Simulation summary

Formula & Space group & Case & Theory & Remark & Formation energy [eV/atom] & expt. \\
\hline
Si₂AsP & - & two-dimensional crystal & PBE & - & -0.1 & - \\
beta-Si3N4 & P63/m & - & LDA & doubtful: it includes the strain energy of another functional's geometry & -1.5 & formation enthalpy -828 kJ/mol, or -1.226 eV/atom (powder, 298.15 K, fluorine combustion calorimetry) \\